LDA+U+SOC run on LaOs2Si2 in I4/mmm, on the lattice of TbOs2Si2 finished: electronic density of states near the Fermi level (within about 0.4 eV) = 0.530 states/eV per atom
GW (G0W0@HSE06) run on wurtzite aluminum nitride finished: computed VBM–CBM gap = 6.33 eV [observed: band gap = 6.2 eV (wurtzite, 298 K)]
r²SCAN run on ScGaAlN3 in Imm2, at 2.5 GPa finished: lowest zone-centre optic mode frequency (negative when imaginary) = 162.2 cm-1, average κL at 300 K = 8.065 W/m-K, lattice thermal conductivity (κxx + κyy + κzz)/3 at 300 K with one isotope per element = 8.081 W/m-K
GGA-PBEsol run on Sr2La4Pd3Pt3 in I4/mmm finished: ΔHf = -0.81 eV per atom
GGA-PBEsol run on BeHg3S4 in I-42m, -1% (001) biaxial strain finished: energy difference ΔE with respect to the unstrained lattice = 0.922 meV per atom, average in-plane stress (tensile positive) = -0.681 GPa
MACE-MPA-0 (machine-learned potential) run on γ-cesium lead iodide in Pnma, +0.5% (001) biaxial strain (remark: without LO-TO splitting) finished: highest-frequency Γ mode without LO–TO splitting = 123 cm-1
B1WC run on BeF2 in I-42d finished: computed VBM–CBM gap = 10.34 eV
r²SCAN run on Sc3GeSe2 in Immm (remark: without LO-TO splitting) finished: highest-frequency Γ mode without LO–TO splitting = 256 cm-1
GGA-PBEsol run on HfAg5 in P-62m (remark: without LO-TO splitting) finished: highest-frequency Γ mode without LO–TO splitting = 165 cm-1
B3PW91 run on KAuP2 in Cm finished: computed direct gap Eg,dir = 2.039 eV
LDA run on Y2SnGe in Pm finished: average volume per atom = 23.6 Å3/atom
PET-OMat-S (machine-learned potential) run on V3Pd2 in I4/mmm, with the lattice vectors of V3Au2 finished: lowest zone-centre optic mode frequency (negative when imaginary) = 79.99 cm-1
LAK run on L12 Fe3Ga in Pm-3m finished: average volume per atom = 13.0 Å3/atom [observed: volume = 12.45 Å³/atom (diffraction)]
HSE run on Hg4Ag3 in I4/mmm finished: computed VBM–CBM gap = 0.00 eV
SevenNet-l3i5 (machine-learned potential) run on CsLiGeF6 in P312, +3% biaxial strain in the (0001) plane finished: energy difference ΔE with respect to the unstrained lattice = 4.746 meV per atom, average in-plane stress (tensile positive) = 1.365 GPa
HSE run on TiPtCoAl in F-43m (remark: not the ground state) finished: elastic constant C44 = 139.6 GPa, largest atomic spin magnetic moment = 1.869 μ_B, Voigt-Reuss-Hill Poisson ratio ν_VRH = 0.276, polycrystalline P-wave velocity = 5.694 km s⁻¹, transverse acoustic velocity vT in polycrystalline form = 3.169 km s⁻¹, ΘD (elastic) = 435.9 K
r²SCAN run on trigonal silver dicyanamide in P3121, +3% axial strain in the [1-100] direction finished: energy difference ΔE with respect to the unstrained lattice = 0.380 meV per atom, stress along the uniaxial loading direction (positive for tension) = 0.263 GPa
GGA-PBEsol run on GaAlS2Se in Cm, +1.2% axial strain in the [010] direction finished: energy difference ΔE with respect to the unstrained lattice = 0.836 meV per atom, stress along the uniaxial loading direction (positive for tension) = 1.062 GPa
vdW-DF3-opt1 run on BaAgAuF6 in C2 finished: computed VBM–CBM gap = 0.22 eV
MACE-MPA-0 (machine-learned potential) run on TaIrPtAl in R3m (remark: doubtful: it relaxed to a cell whose proportions differ from the given one's by over 8%) finished: maximum phonon frequency at Γ (simulation cell) = 315.7 cm-1
LDA run on AuAgCu2 in P4/mmm (remark: doubtful: it relaxed to a cell whose proportions differ from the given one's by over 8%) finished: ΔHf = 0.02 eV per atom
r²SCAN run on Ti3C2 in P-3m1 finished: ΔHf = -0.90 eV per atom
PET-OMat-S (machine-learned potential) run on SrWF6 in P312 finished: elastic constant C44 = 26.85 GPa, Voigt-Reuss-Hill Poisson ratio ν_VRH = 0.324, polycrystalline P-wave velocity = 3.042 km s⁻¹, transverse acoustic velocity vT in polycrystalline form = 1.552 km s⁻¹, ΘD (elastic) = 196.8 K
r²SCAN run on ordered Ga1.5In0.5S3 in R3 (remark: without LO-TO splitting) finished: highest-frequency Γ mode without LO–TO splitting = 364 cm-1